First-principles data

SevenNet-l3i5 (machine-learned potential) run on AuW (space group Pm3̄m, no. 221) (remark: without LO-TO splitting) finished: highest Γ-point phonon frequency = 133 cm⁻¹
PBEsol+D3 run on Cd₂SSe (space group P4/mmm, no. 123) finished: lowest q = 0 optical phonon frequency ν_opt (minus sign if imaginary) = 39.94 cm⁻¹
PET-MAD-S 1.6 (machine-learned potential) run on SiGe₃ (space group P3m1, no. 156) finished: cell volume per atom = 22.1 Å³ per atom
GGA-PBE run on SnIn₂Ag₄Sb (space group Pmm2, no. 25), at 1.5 GPa finished: density of states within about 0.2 eV of the Fermi energy = 0.385 states/eV per atom
r²SCAN+rVV10 run on Ge₂Ga₂Te₅ (space group P3̄m1, no. 164), biaxially strained by +1.2% in the (0001) plane finished: mean in-plane stress σ_∥ (positive = tensile) = 1.098 GPa
PBE+D3(BJ) run on MoW₂S₄Se₂ (space group P3m1, no. 156), uniaxially strained by +2% along [0001] finished: mean strain normal to the load axis = -0.095 %
PET-OMAD-S (machine-learned potential) run on AlInSc₃N₅ (space group Cm, no. 8) finished: E_f = -1.42 eV/atom
GFN1-xTB (tight binding) run on BiSe (space group P6₃/mmc, no. 194) finished: modulus of rigidity (Hill average) = 39.58 GPa, VRH Young's modulus = 106.6 GPa, ΔE relative to P3̄m1 = 146.7 meV atom⁻¹, VRH Poisson's ratio = 0.347, longitudinal wave speed c_L in a polycrystal = 4.155 km/s, aggregate shear-wave velocity V_S = 2.010 km/s
GGA-PBEsol run on LaCrTeO6 (space group P-31c), +2.25% uniaxial strain along [11-20], other dimensions held finished: max. atomic spin moment m_s = 2.696 μ_B, E_strain = 4.787 meV atom⁻¹, uniaxial stress (tension positive) = 5.497 GPa
GGA-PBEsol run on Ca₂NF (space group P3̄m1, no. 164) (remark: without LO-TO splitting) finished: highest Γ-point phonon frequency = 521 cm⁻¹
vdW-DF2 run on SnS (space group F4̄3m, no. 216) finished: calculated band gap = 0.40 eV; vs observed: SnS (orthorhombic (GeS-type, Pnma)): band gap 1.09 eV (single crystal, 300 K, optical absorption)
HSE06@PBE run on InBiSe₃, 2D sheet, uniaxial strain of +1.2% in the sheet plane, transverse to the shortest primitive vector finished: ionization potential (IP) = 6.07 eV